Calculated properties

At the WC level, AlB2-type yttrium diboride in P6/mmm, No. 191 shows a mean atomic volume of 11.9 Å^3/atom. Experimentally, it has a volume of 11.98 Å³/atom (diffraction).